B2 AlCo by EAM (force field) → highest zone-centre vibration of the computed cell 350.3 cm⁻¹
Ba2HN (No. 160) by SOGGA → calculated band gap 1.34 eV
As6Ga7N (No. 160), fixed Ga7NP6 cell by LDA → calculated band gap 0.00 eV
Cd4Hg3S6Se (No. 160), under 1 GPa pressure by optB88-vdW → volume 26.5 Å³ per atom
Al3BrHg3I2S3 (No. 157) by SOGGA → hole mass (harmonic mean over directions) 0.539 m_e, shear modulus (Hill average) 10.73 GPa, Young's modulus (Hill average) 27.18 GPa, highest zone-centre vibration of the computed cell 474.2 cm⁻¹, energy of mixing from HgAlSBr and HgAlSI in the P3m1 structure -5.083 meV/atom, Poisson's ratio (Hill average) 0.267
Cs4K2Rb2SeS3 (Fmm2) by HISS → shear modulus (Hill average) 5.82 GPa, Young's modulus (Hill average) 15.63 GPa, highest zone-centre vibration of the computed cell 171.4 cm⁻¹, energy of mixing from Cs2KRbS2 and Cs2KRbSe2 in the P-4m2 structure 1.891 meV/atom, Poisson's ratio (Hill average) 0.342, longitudinal speed of sound in a polycrystal 2.774 km/s
MoSi2-type AlCr2 by r²SCAN → lattice constant a 2.929 Å, lattice constant c 8.638 Å, density 5.869 g/cm³, mean distance to the nearest neighbour 2.443 Å, shortest distance from Al to its first shell of neighbours 2.616 Å, longest distance from Al to its first shell of neighbours 2.929 Å; vs measured: a = 3, c = 8.65 Å (tetragonal MoSi2 type, 298 K, powder neutron diffraction), density 5.633 g/cm³ (X-ray)
Na2SSnTe3Zn (No. 8) by HSE06 (remark: doubtful) → calculated smallest direct gap 1.083 eV
Mg3S4Se2Sn3 (No. 156) by mBEEF → density of states within about 0.4 eV of the Fermi level 0.096 states/eV per atom
AsGaIn3PSb2 (No. 8), -1% isotropic strain within the (001) plane by r²SCAN → lattice constant a 14.30 Å, lattice constant b 4.321 Å, lattice constant c 7.636 Å, density 5.449 g/cm³, mean distance to the nearest neighbour 2.555 Å, shortest distance from In to its first shell of neighbours 2.612 Å
AgS4TiY (No. 74) by PET-OMAD-S+D3(BJ) (machine-learned potential) (remark: without LO-TO splitting) → highest zone-center phonon 369 cm⁻¹
AsBa4BiO8 (No. 65), ε = +1.5% along [100], all other strain components zero by PBEsol → energy relative to the unstrained cell 1.837 meV/atom, uniaxial stress, positive in tension 2.347 GPa